## rhombohedral PbNiBr₆ (space group R3̄, #148)
revPBE0 results
calculated smallest direct gap: 1.575 eV

## tetragonal WLiKO₄ (space group I4̄, #82)
evGW0@r²SCAN results
calculated smallest direct gap: 7.672 eV

## hexagonal BiInPdNi₃ (space group P6̄m2, #187)
PET-OMat-S (machine-learned potential) results
remark: without LO-TO splitting
highest-frequency Γ mode without LO–TO splitting: 198 1/cm

## monoclinic Sn₄SeS₃ (space group Cm, #8), Cm order with 50% unlike pairs
evGW0@r²SCAN results
calculated E_gap: 0.59 eV
experimental value: SnS0.75Se0.25 (alloy, orthorhombic, Pnma): smallest direct gap 1.2 eV (film, UV-Vis transmission)

## orthorhombic CrMo₁₁ (space group Cmmm, #65)
PET-OMat-S (machine-learned potential) results
bulk elastic modulus: 244 GPa

## orthorhombic Nb₅TaP₆ (space group Amm2, #38), -2% biaxial strain in the (100) plane
DFT-r2SCAN results
density of states N(E) averaged over approximately EF ± 0.4 eV: 0.239 states/eV per atom
strain energy: 12.45 meV atom⁻¹
mean in-plane normal stress in the tension-positive convention: -6.288 GPa

## ilmenite-type TiZnO₃
DFT-PBEsol results
hole eff. mass (directional harmonic avg.): 1.401 mₑ

## Ag2SbGaTe4 (space group C2)
PET-OMat-S (machine-learned potential) results
bulk elastic modulus: 37 GPa

## triclinic Cr₂BaAs₂O₈ (space group P1, #1)
PBE+U results
unit cell dimension a: 5.396 Å
lattice parameter b: 5.436 Å
lattice parameter c: 8.481 Å

## hexagonal Sn₂Hf₆As (space group P6̄2m, #189)
DFT-PBEsol results
density of states N(E) averaged over approximately EF ± 0.2 eV: 0.432 states/eV per atom
GH: 59.60 GPa
VRH Young's modulus: 155.6 GPa
single-crystal elastic constant C11: 214.3 GPa
single-crystal elastic constant C12: 82.75 GPa
single-crystal elastic constant C13: 112.1 GPa

## monoclinic ZnHg₅S₄TeSe (space group Pm, #6)
GAM results
formation energy: -0.06 eV atom⁻¹

## RuCu2 (space group Cmcm)
DFT-PBEsol results
formation energy: 0.28 eV atom⁻¹

## rhombohedral TiSHCl (space group R3m, #160), -0.8% biaxial strain in the (0001) plane
LDA (VWN) results
calculated smallest direct gap: 1.443 eV

## Ti2Fe2Rh2AlGa (space group P-4m2)
DFT-PBEsol results
volume per atom: 12.8 Å³ per atom

## tetragonal Bi₄Pt₄Ti₃ (space group I4̄2m, #121), +2% biaxial strain in the (100) plane
SCAN0 results
calculated E_gap: 1.54 eV

## monoclinic BiYSr₂O₂Te₃ (space group Cm, #8), -1.2% biaxial strain in the (001) plane
DFT-r2SCAN results
hole eff. mass (directional harmonic avg.): 0.549 mₑ
strain energy: 2.221 meV atom⁻¹
mean in-plane normal stress in the tension-positive convention: -1.000 GPa